compound; space group; method; bulk modulus B_0 [GPa]; experimental value
rhombohedral TcCr7; R-3m; r2SCAN; 137; -
orthorhombic Be2Nb3B2; Immm; PBEsol; 226; -
monoclinic WV47N24; Cm; r2SCAN; 288; -
rhombohedral Ir3Nd; R-3m; r2SCAN; 211; -
orthorhombic ZnSr2S3; Pnma; r2SCAN; 52; -
LiNb2S4; P-3m1; r2SCAN; 51; -
tetragonal W2Hf; I4/mmm; r2SCAN; 211; -
orthorhombic Al2Fe3Tc; Cmmm; r2SCAN; 153; -
cubic Ni12VGe3; Im-3m; r2SCAN; 220; -
monoclinic IrLa2O6; P21/c; r2SCAN; 81; -
tetragonal Ta4N5; I4/m; r2SCAN; 313; -
SrNiSn3; I4mm; PBEsol; 66; -
orthorhombic Zr4SiN2; Cmcm; r2SCAN; 185; -
tetragonal BiIn2Se; P4/mmm; r2SCAN+rVV10; 56; -
trigonal PdTc2Ti3; P-3m1; r2SCAN; 204; -
cubic Th; Fm-3m; r2SCAN; 55; bulk modulus 57 GPa (293 K, adiabatic)
monoclinic IrCo2; Cm; r2SCAN; 261; -
tetragonal YLa2As2; P4/mbm; r2SCAN; 67; -
Pd8CuAu2; C2/m; r2SCAN; 175; -
tetragonal Nb21S8; I4/m; r2SCAN+rVV10; 197; -
tetragonal CrB; I41/amd; r2SCAN; 270; CrB (Cmcm): bulk modulus 269 GPa (powder, X-ray diffraction under hydrostatic compression)
tetragonal Ga2ZnSc; P4/mmm; r2SCAN; 90; -
tetragonal ZnFe8; I4/mmm; r2SCAN; 163; -
tetragonal SrCsP; P4/nmm; r2SCAN; 21; -